calcium peroxide in Pna21, orthorhombic, -3% biaxial strain in the (001) plane by DFT-r2SCAN -> lattice constant a 6.825 angstrom, lattice parameter b 3.473 angstrom, unit cell dimension c 6.083 angstrom, ρ 3.320 g/cm^3, mean nearest-neighbour distance 1.774 angstrom, shortest Ca–neighbor distance in the first coordination shell 2.338 angstrom [expt.: CaO2 (Pna21): a = 7.103, b = 3.594, c = 5.926 Å (synchrotron powder X-ray diffraction, on the paper's own axes); unstrained CaO2 (I4/mmm): density = 3.23 g/cm³]